First-principles data

[DFT (PBEsol)] AgSnF6 (silver tin fluoride) (space group P-1, no. 2), +1.5% (001) biaxial strain: density of states within about 0.2 eV of the Fermi energy = 0.735 states/eV per atom, E_strain = 1.057 meV/atom, avg. in-plane stress (+ = tension) = 0.582 GPa
[HSE06@PBE] cubic BaCl2 (space group Fm-3m, no. 225): calculated band gap E_g = 6.87 eV
[r2SCAN meta-GGA] Ta5VN6 (tantalum vanadium nitride) (space group P-6, no. 174): calculated band gap E_g = 0.00 eV
[non-SCC DFTB (tight binding)] orthorhombic tridymite (SiO2) (space group C2221, no. 20), -1.5% uniaxial deformation along [010]: E_strain = 0.661 meV/atom, uniaxial stress σ (positive in tension) = -0.959 GPa
[DFT (PBE)] KInS2 (potassium indium sulfide) (space group R-3m, no. 166): mean atomic volume = 24.7 Å3/atom [lab value: KInS2 (C2/c): volume = 27.91 Å³/atom (diffraction)]
[DFT (PBE)] TiSi (titanium silicide) (space group Cmmm, no. 65), -1.6% (010) biaxial strain: lowest zone-center optical phonon frequency (negative if imaginary) = 123.3 cm^-1
[SevenNet-0 (machine-learned potential)] CaCuTiO4 (calcium copper titanium oxide) (space group I4mm, no. 107): formation energy per atom = -2.13 eV per atom
[r2SCAN meta-GGA] LuTaO4 (lutetium tantalum oxide) (space group P-4m2, no. 115): mean atomic volume = 11.2 Å3/atom [lab value: LuTaO4 (P2/c): volume = 11.92 Å³/atom (diffraction)]
[DFT (PBEsol)] ordered In0.25Al0.75P0.5As0.5 (space group Pmm2, no. 25), -1.5% (010) biaxial strain (remark: without LO-TO splitting): maximum zone-center phonon frequency (no LO-TO splitting) = 432 cm^-1
[DFT (PBEsol)] TaZrV2Si4 (tantalum zirconium vanadium silicide) (space group Pmm2, no. 25): formation energy per atom = -0.38 eV per atom
[vdW-DF] AuO2 (gold oxide) (space group Cmcm, no. 63), constrained to the CuO2 lattice: density of states within about 0.2 eV of the Fermi energy = 0.523 states/eV per atom
[r2SCAN meta-GGA] In5N2As3 (space group R3m), -0.8% uniaxial strain along [0001]: density of states within about 0.2 eV of the Fermi energy = 0.119 states/eV per atom
[GLLB-SC] SnGeS2 (space group Pmn21) (remark: doubtful: the k-points may have missed a band edge, or a crossing of bands): average electron effective mass = 0.27 mₑ
[PET-OMAD-S (machine-learned potential)] Hf2ZrNb2N5 (hafnium zirconium niobium nitride) (space group Immm, no. 71): mean atomic volume = 11.1 Å3/atom
[DFT (PBE)] Sc2O3 (space group P-3m1): lowest zone-center optical phonon frequency (negative if imaginary) = 176.9 cm^-1, average electronic part of the relative permittivity = 5.153 [lab value: Sc2O3 (Ia-3): electronic permittivity = 4 (from n squared)]
[r2SCAN+rVV10] CoNi2Si6 (space group I4/mmm): density of states within about 0.2 eV of the Fermi energy = 0.129 states/eV per atom
[PBEsol+D3] Zn2In2O5 (zinc indium oxide) (space group P63/mmc, no. 194), +3% (0001) biaxial strain: E_strain = 19.31 meV/atom, avg. in-plane stress (+ = tension) = 7.564 GPa
[DFT (PBE)] Co4SiP8 (space group I41/a, no. 88): mean atomic volume = 14.2 Å3/atom
[DFT (PBE)] CsCl-type TiCu, CsCl-type input structure: density = 6.360 g cm⁻³, avg. NN distance r_NN = 2.663 Å, cell parameter a = 3.075 Å, minimum nearest-neighbour distance for Cu = 2.663 Å [lab value: TiCu (amorphous): density = 6.25 g/cm³]
[PBE+D3(BJ)] ordered Ga0.5Al0.5BN2 (space group P-6m2, no. 187), at p = 2 GPa: average electron effective mass = 0.65 mₑ
[DFT-LDA] Mg-In compound MgIn3 (space group P4/mmm, no. 123), Cmmm starting structure: mean atomic volume = 23.7 Å3/atom
[DFT (PBE)] Ga2AlN3 (space group P3m1), P3m1 order with 33% unlike pairs: density = 5.066 g cm⁻³, avg. NN distance r_NN = 1.934 Å, cell parameter a = 3.187 Å, unit-cell edge length c = 15.53 Å
[WC] delafossite CuAlO2 (space group R-3m, no. 166) (remark: doubtful): reciprocal of the direction-averaged inverse hole effective mass = 1.391 mₑ [lab value: hole mass = 0.9 m_e (delafossite 3R, single crystal, in the basal plane, 300 K, ARPES)]
[SevenNet-l3i5 (machine-learned potential)] La2TiRuO6 (lanthanum titanium ruthenium oxide) (space group P4/mmm, no. 123): C44 = 23.27 GPa